Simulation summary

Crystal & Symmetry & Case & Theory & Remark & Result & lab value \\
\hline
cubic tricobalt tetraoxide & - & - & SCAN & - & magnetic moment per atom 0.75 μB per atom & - \\
SrHgOTe & Cmcm & - & HSE06@PBE & - & calculated E_gap 0.73 eV & - \\
bismuthyl bromide & No. 129 & constrained to the BiOCl lattice & r2SCAN+D3(BJ) & - & calculated E_gap 2.56 eV & unstrained BiOBr (P4/nmm): band gap 2.75 eV (indirect) \\
Sb2STe2 & - & nanosheet & PW91 & - & EA 4.42 eV & - \\
GaAl2AsSb2 & No. 8 & - & MACE-MPA-0 (machine-learned potential) & - & lowest optical-branch frequency at the BZ center (negative for an imaginary mode) 63.15 cm^-1 & - \\
HfTiN2F2 & No. 115 & - & revPBE & doubtful & harmonic mean of the directional hole effective masses 1.147 m0 & - \\
Au2Cu2In3Sn intermetallic & No. 25 & - & PET-OMat-S (machine-learned potential) & - & bulk elastic modulus 68 GPa & - \\
Pt2CuIn intermetallic & No. 123 & - & DFT (LDA) & - & near-Fermi-level density of states (DOS, window half-width ≈ 0.2 eV) 0.243 states/eV per atom; Fermi velocity averaged over the Fermi surface 6.264 10⁵ m/s & - \\
Re3As2S3 & No. 189 & - & PET-OMAD-S (machine-learned potential) & - & bulk elastic modulus 174 GPa & - \\
sodium silver sulfide (Na3AgS2) & No. 72 & biaxially strained by +1% in the (001) plane, cell otherwise fixed & DFT-PBEsol & - & lowest optical-branch frequency at the BZ center (negative for an imaginary mode) 22.68 cm^-1; ⟨ε∞⟩ 4.159; directionally averaged long-wavelength refractive index 2.039 & - \\
Pb4SSe2Te & R3m & - & DFT-PBE & - & cell length a 4.419 Å; lattice parameter c 43.33 Å; density 7.795 g cm⁻³; average nearest-neighbor distance 3.096 Å; shortest Se–neighbor distance in the first coordination shell 3.101 Å; longest Se–neighbour distance in the first coordination sphere 3.121 Å & - \\
Ti2Ru4AgAl3 intermetallic & No. 99 & - & DFT-PBE & doubtful: it includes the strain energy of another functional's geometry & formation energy from the elements -0.60 eV per atom & - \\
lutetium germanide (LuGe2) & No. 65 & biaxially strained by +2% in the (100) plane, cell otherwise fixed & DFT-r2SCAN & - & near-Fermi-level density of states (DOS, window half-width ≈ 0.2 eV) 0.375 states/eV per atom; energy relative to the unstrained structure 8.735 meV per atom; mean in-plane normal stress in the tension-positive convention 3.278 GPa & - \\
hcp lanthanum metal & No. 194 & - & DFT-r2SCAN & - & average volume per atom 37.9 Å3/atom & La (Fm-3m): volume 37.30 Å³/atom (diffraction) \\
mercury lead tin sulfide (Hg2PbSnS4) & No. 65 & - & DFT-PBE & - & near-Fermi-level density of states (DOS, window half-width ≈ 0.2 eV) 0.251 states/eV per atom & - \\
Ge3Hf3N8 & No. 174 & - & PET-OMAD-S+D3(BJ) (machine-learned potential) & - & Hill shear modulus 34.55 GPa; Hill Young's modulus EH 95.24 GPa; single-crystal elastic constant C11 162.1 GPa; single-crystal elastic constant C12 120.3 GPa; single-crystal elastic constant C13 83.81 GPa; single-crystal elastic constant C33 287.2 GPa & - \\
inverse perovskite Ca3SnO & - & biaxially strained by +0.75% in the (001) plane & DFT-HSE06 & - & calculated lowest direct band-gap energy E_dir 0.372 eV & - \\
tungsten molybdenum selenide (WMoSe4) & No. 187 & biaxially strained by +1% in the (0001) plane & PET-OMat-S+D3(BJ) (machine-learned potential) & - & energy relative to the unstrained structure 2.616 meV per atom; mean in-plane normal stress in the tension-positive convention 2.097 GPa & - \\
calcium tin zirconium selenide (CaSnZr2Se6) & No. 123 & - & SevenNet-l3i5 (machine-learned potential) & without LO-TO splitting & ω_max(Γ) 244 cm^-1 & - \\
magnesium zinc oxide (MgZnO2) & No. 187 & biaxially strained by -1.5% in the (10-10) plane & DFT-PBEsol & - & static dielectric constant ε0 9.8 & - \\
RuFe2Ni intermetallic & No. 123 & - & DFT-PBE & - & near-Fermi-level density of states (DOS, window half-width ≈ 0.2 eV) 1.197 states/eV per atom; Fermi velocity averaged over the Fermi surface 2.298 10⁵ m/s; electron spin polarization in an energy window around EF -11.24 %; largest single-site spin moment (m_max) 2.282 μ_B & - \\
HfSi2N4 & I-42d & - & DFT (LDA) & - & average volume per atom 10.1 Å3/atom & - \\
wurtzite gallium(III) antimonide & No. 186 & +2.4% uniaxial deformation along [11-20] & DFT-PBEsol & - & average volume per atom 28.9 Å3/atom & - \\
hafnium titanium niobium silicide (HfTiNb2Si4) & No. 6 & biaxially strained by -1.5% in the (100) plane & DFT-PBEsol & - & near-Fermi-level density of states (DOS, window half-width ≈ 0.2 eV) 0.467 states/eV per atom; energy relative to the unstrained structure 8.199 meV per atom; mean in-plane normal stress in the tension-positive convention -5.587 GPa & - \\